Calculated properties

Compound & Symmetry & Functional & Remark & Result & experimental value \\
\hline
orthorhombic Pt$_{3}$Si$_{5}$P & #44 & r2SCAN & - & magnetic moment per atom 0.00 μB/atom & - \\
cubic KInAl$_{2}$O$_{4}$ & #198 & r2SCAN & - & volume per atom 15.2 A^3/atom & - \\
Ba2Mg3Zn & R-3m & r2SCAN+rVV10 & - & volume per atom 31.1 A^3/atom & - \\
KIO3 & Cc & r2SCAN+rVV10 & - & volume per atom 17.1 A^3/atom & KIO3 (P1): volume 17.76 Å³/atom (diffraction) \\
tetragonal SrSn$_{2}$BrF$_{5}$ & #99 & r2SCAN+rVV10 & - & volume per atom 16.9 A^3/atom & - \\
tetragonal Rb$_{2}$AlH$_{5}$ & #123 & r2SCAN & - & ρ 2.43 g/cm³; E$_{compound}$ − E$_{competing}$ phases -6 meV atom⁻¹; cohesion energy 2.41 eV/atom & - \\
Ba3In2O5F2 & I4/mmm & HSE06 & without LO-TO splitting & maximum zone-center phonon frequency (no LO-TO splitting) 689 cm⁻¹ & - \\
geikielite (magnesium titanate) & - & the Bethe-Salpeter equation (on r2SCAN's bands) & - & BSE binding energy of the lowest singlet exciton 1.122 eV; energy of the first bright exciton relative to the lowest singlet exciton 16 meV; splitting between the lowest singlet and the first non-dark singlet 16 meV; total oscillator strength density of the lowest-lying bright exciton 2.37 per nm³; lowest bright exciton oscillator strength for optimally polarised light 3.6 per nm³; exciton singlet–triplet splitting 238.3 meV & - \\
Li5Pt3Sb3 & I-4m2 & r2SCAN & - & E$_{form}$ -0.72 eV/atom & - \\
monoclinic Hg(SCN)$_{2}$ (mercury(II) thiocyanate) & #12 & r2SCAN+D4 & - & magnetic moment per atom 0.00 μB/atom & - \\
tetragonal SrMg$_{2}$MoN$_{4}$ & #121 & HSE06 & - & calculated smallest direct band-gap energy E$_{g}$,dir 3.42 eV & - \\
rhombohedral ZnInPS & #160 & a calculation of effective masses (r2SCAN on HSE06's structure, without spin-orbit coupling) & - & ⟨m$_{h}$*⟩ 0.48 mₑ; conduction-band density of states effective mass 0.15 mₑ; lightest principal electron mass 0.15 mₑ; electron effective mass in the heaviest direction 0.16 mₑ; energy separation to the next conduction band at the CBM 1.26 eV; DOS effective mass m$_{d}$* for holes 1.19 mₑ & - \\